Crystal; Space group; Case; Method; Mean atomic volume [A^3/atom]; experiment
VTiC2; P-6m2, hexagonal; -; r2SCAN; 11.2; -
Sb2TiAlO6; I4/m; at 12 GPa; PBE; 10.9; -
AgCuSn2; P4mm, tetragonal; -; rev-vdW-DF2; 20.5; -
Ba2Bi2O5; P21/c, monoclinic; +2.4% biaxial strain in the (001) plane; CHGNet 0.3.0 (machine-learned potential); 21.0; -
scandium orthotantalate; I-4m2, tetragonal; -; PBE; 13.5; -
T′-lanthanum copper oxide; -; -; MACE-MPA-0 (machine-learned potential); 14.7; La2CuO4 (Cmce): volume = 13.63 Å³/atom (diffraction)
dimanganese arsenide; P4/nmm, tetragonal; -; PBEsol; 13.1; volume = 14.86 Å³/atom (diffraction)
PbHfO2S; P4/mmm; -; r2SCAN; 17.4; -
Ti5MoC6; C2/m, monoclinic; -; PBE; 10.2; -
Mg3PAs; Cmme, orthorhombic; -; MACE-MPA-0 (machine-learned potential); 22.9; -
Ge2Si; I-4m2, tetragonal; -2% biaxial strain in the (110) plane; PBEsol; 21.4; -
NiCo2Ag; P4/mmm, tetragonal; -; PET-OMat-S (machine-learned potential); 12.6; -
vanadium(III) nitride; P63/mmc, hexagonal; -; CHGNet 0.3.0 (machine-learned potential); 8.7; VN (Fm-3m): volume = 8.79 Å³/atom (diffraction)
In3GaAl2N6; P3m1, trigonal; +0.75% uniaxial strain along [1-100]; PET-MAD-S 1.6+D3(BJ) (machine-learned potential); 13.0; -
ordered Ga0.5Al0.5BN2; P3m1, trigonal; at 2 GPa; rev-vdW-DF2; 10.0; -
Ti3AlC; Pm-3m, cubic; -; PBEsol; 14.2; -